Simulation summary

Within HSEsol, eulytite (Bi$_4$Si$_3$O$_{12}$) is found to have an incompressibility of 66 GPa.
celestine (SrSO$_4$) (r2SCAN-optimized structure) was studied in RPA, where its formation energy from the elements equals -2.42 eV/atom. Measurements on SrSO4 (Pnma) find a formation enthalpy of -345.3 kcal/mol, or -2.496 eV/atom (celestite, 298 K).
hexagonal perovskite Ba$_3$MgSb$_2$O$_9$ was studied in revPBE+D3, where its static k value equals 19.8. As measured, it has a static permittivity of 21.5 (ceramic, at 5.1 GHz).
delafossite CuGaO$_2$ (space group R-3m) was studied in PBE0 (remark: without LO-TO splitting), where its highest optical phonon frequency at Γ equals 732 cm-1. In experiments on it, the highest zone-centre phonon is 729 cm⁻¹ (rhombohedral delafossite, Raman spectroscopy).
kesterite Cu2ZnGeS4 (space group I-4) was studied in r²SCAN, where its formation energy from the elements equals -0.57 eV/atom.
scheelite-type CaMoO$_4$ was studied in r2SCAN0 (remark: the highest of several in any direction), where its ω$_{LO}$(q → 0) equals 962 cm-1.
half-Heusler HfCoSb (space group F-43m) was studied in BLYP, where its cell volume per atom equals 19.5 Å3/atom.
PrNi (space group Cmcm) was studied in AM05, where its a equals 3.802 Å, its b-axis lattice constant equals 10.546 Å and its unit cell dimension c equals 4.262 Å. Experiment gives PrNi (Cmcm) a = 3.831, b = 10.543, c = 4.369 Å (diffraction, on the paper's own axes).